{"compound": "Mn₂Al₅ intermetallic", "space_group": "R-3m, #166", "method": "PBEsol", "lattice constant a [Å]": 4.175, "unit-cell edge length c [Å]": 18.57}
{"compound": "Co₂Cu₂Al₃ intermetallic", "space_group": "Cm, #8", "method": "r2SCAN", "lattice constant a [Å]": 9.099, "b-axis length [Å]": 3.056, "unit-cell edge length c [Å]": 6.326}
{"compound": "Hf₂Pd₂Au intermetallic", "system": "film with its surfaces parallel to the (001) planes, about 10 Å thick (on the ordered crystal's own axes)", "method": "PBEsol", "lattice constant a [Å]": 4.909, "b-axis length [Å]": 14.72, "mean nearest-neighbor separation [Å]": 2.701, "vertical distance between the top and bottom atoms [Å]": 7.257}
{"compound": "ordered Ga₀.₄Al₀.₆P₀.₆Sb₀.₄", "space_group": "Cm, #8", "system": "zinc-for-gallium substitution (Zn_Ga) (site 1 of 2), 1 in 6", "method": "r2SCAN", "lattice constant a [Å]": 13.53, "b-axis length [Å]": 3.984, "unit-cell edge length c [Å]": 9.976, "avg. dopant–NN distance (4 neighbors) [Å]": 2.452, "ΔV_atom/V_atom [%]": -0.489}
{"compound": "Ti₁₃Ni₂ intermetallic", "space_group": "P-1, #2", "system": "molybdenum-for-titanium substitution (Mo_Ti) (next to 3 Ni and 11 Ti), 3.85% Mo", "method": "r2SCAN", "lattice constant a [Å]": 5.384, "b-axis length [Å]": 7.043, "unit-cell edge length c [Å]": 7.105, "avg. dopant–NN distance (14 neighbors) [Å]": 2.945, "ΔV_atom/V_atom [%]": -0.368}
{"compound": "S₅Te₂Zn₇", "space_group": "Cm, #8", "method": "r2SCAN", "lattice constant a [Å]": 17.13, "b-axis length [Å]": 3.965, "unit-cell edge length c [Å]": 9.700, "cell angle beta (conventional cell) [deg]": 111.6}
{"compound": "Ba3SrRu4O12", "space_group": "Pm", "method": "PBEsol", "lattice constant a [Å]": 5.590, "b-axis length [Å]": 7.927, "unit-cell edge length c [Å]": 5.615}
{"compound": "lanthanum yttrium tantalum oxide LaYTa₂O₈", "space_group": "C2, #5", "system": "niobium-for-tantalum substitution (Nb_Ta) (site 1 of 2), 1 in 4", "method": "r2SCAN", "lattice constant a [Å]": 7.137, "b-axis length [Å]": 11.21, "unit-cell edge length c [Å]": 5.125, "avg. dopant–NN distance (4 neighbors) [Å]": 1.894, "ΔV_atom/V_atom [%]": 0.048}
{"compound": "VCo2Ga3", "space_group": "P4/mmm", "method": "r2SCAN", "lattice constant a [Å]": 2.787, "unit-cell edge length c [Å]": 9.487}
{"compound": "Ni5B3", "space_group": "Fmmm", "system": "Co substituting for Ni (15-fold site), 1 in 20", "method": "PBEsol", "lattice constant a [Å]": 7.260, "b-axis length [Å]": 7.265, "unit-cell edge length c [Å]": 10.16, "avg. dopant–NN distance (15 neighbors) [Å]": 2.438, "ΔV_atom/V_atom [%]": -0.149}
{"compound": "Ge6SSe4Te", "space_group": "P1", "system": "As substituting for Te, 1 in 4", "method": "PBEsol", "lattice constant a [Å]": 3.906, "b-axis length [Å]": 6.806, "unit-cell edge length c [Å]": 10.63, "avg. dopant–NN distance (6 neighbors) [Å]": 2.714, "ΔV_atom/V_atom [%]": -1.990}
{"compound": "Ge₄Si₇Sn", "space_group": "Cm, #8", "method": "PBEsol", "lattice constant a [Å]": 14.70, "b-axis length [Å]": 3.937, "unit-cell edge length c [Å]": 9.445, "calculated density [g cm⁻³]": 3.830, "mean nearest-neighbor separation [Å]": 2.396, "cell angle beta (conventional cell) [deg]": 106.0}
{"compound": "MgSc2Si2", "space_group": "P4/mbm", "system": "Nb substituting for Sc, 1 in 12", "method": "r2SCAN", "lattice constant a [Å]": 6.861, "unit-cell edge length c [Å]": 3.897, "avg. dopant–NN distance (6 neighbors) [Å]": 2.756, "ΔV_atom/V_atom [%]": -1.599}
{"compound": "ordered Fe₃Sn₀.₅Si₀.₅", "space_group": "P4/mmm, #123", "system": "germanium-for-tin substitution (Ge_Sn), 1 in 4", "method": "PBEsol", "lattice constant a [Å]": 3.969, "unit-cell edge length c [Å]": 5.848, "avg. dopant–NN distance (14 neighbors) [Å]": 2.621, "ΔV_atom/V_atom [%]": -1.939}
{"compound": "ordered In₀.₃₇₅Ga₀.₃₇₅Al₀.₂₅P", "space_group": "Pm, #6", "system": "silicon-for-gallium substitution (Si_Ga) (site 1 of 3), 1 in 6", "method": "r2SCAN", "lattice constant a [Å]": 6.955, "b-axis length [Å]": 3.966, "unit-cell edge length c [Å]": 13.09, "avg. dopant–NN distance (4 neighbors) [Å]": 2.304, "ΔV_atom/V_atom [%]": -0.429}
{"compound": "SrTl2SnCl6", "space_group": "R3", "system": "Pb substituting for Tl (site 2 of 2), 1 in 8", "method": "PBEsol", "lattice constant a [Å]": 7.781, "unit-cell edge length c [Å]": 17.96, "avg. dopant–NN distance (6 neighbors) [Å]": 2.997, "ΔV_atom/V_atom [%]": -2.595}
{"compound": "YInO₃ (yttrium indium oxide)", "space_group": "P6₃cm, #185", "system": "carbon-for-oxygen substitution (C_O) (site 3 of 4), 1 in 18", "method": "r2SCAN", "lattice constant a [Å]": 6.318, "unit-cell edge length c [Å]": 12.38, "avg. dopant–NN distance (4 neighbors) [Å]": 2.407, "ΔV_atom/V_atom [%]": 1.679}
{"compound": "sodium calcium bismuth oxide Na₃Ca₂BiO₆", "space_group": "Fddd, #70", "method": "HSE06", "lattice constant a [Å]": 6.708, "b-axis length [Å]": 9.634, "unit-cell edge length c [Å]": 19.96, "calculated density [g cm⁻³]": 4.676, "mean nearest-neighbor separation [Å]": 2.235, "shortest nearest-neighbor distance [Å]": 2.118, "lab value": "a = 6.704, b = 9.625, c = 19.947 Å (294 K, diffraction, on the paper's own axes)"}
{"compound": "TaN", "space_group": "P-62m", "system": "Ru substituting for Ta (6-fold site), 1 in 18", "method": "r2SCAN", "lattice constant a [Å]": 5.228, "unit-cell edge length c [Å]": 2.910, "ΔV_atom/V_atom [%]": 0.532}
{"compound": "Cu₂Al₃ intermetallic", "space_group": "P-3m1, #164", "method": "r2SCAN", "lattice constant a [Å]": 4.102, "unit-cell edge length c [Å]": 4.992, "lab value": "a = 4.106, c = 5.094 Å (powder)"}
{"compound": "GdAuCu₄ intermetallic", "space_group": "F-43m, #216", "method": "PBEsol", "lattice constant a [Å]": 7.039, "lab value": "a = 7.143 Å (polycrystal, 295 K, powder X-ray diffraction)"}
{"compound": "ordered Si₀.₅Ge₀.₅", "space_group": "Pmmn, #59", "method": "r2SCAN", "lattice constant a [Å]": 3.909, "b-axis length [Å]": 6.458, "unit-cell edge length c [Å]": 6.771}
{"compound": "ordered Mg₀.₅Zn₀.₅S₀.₆₂₅Te₀.₃₇₅", "space_group": "P3m1, #156", "system": "arsenic-for-tellurium substitution (As_Te) (site 3 of 3), 1 in 9", "method": "r2SCAN", "lattice constant a [Å]": 4.068, "unit-cell edge length c [Å]": 27.10, "avg. dopant–NN distance (4 neighbors) [Å]": 2.471, "ΔV_atom/V_atom [%]": -1.349}
{"compound": "BaCaAg2As2", "space_group": "P-3m1", "method": "r2SCAN", "lattice constant a [Å]": 4.550, "unit-cell edge length c [Å]": 8.316}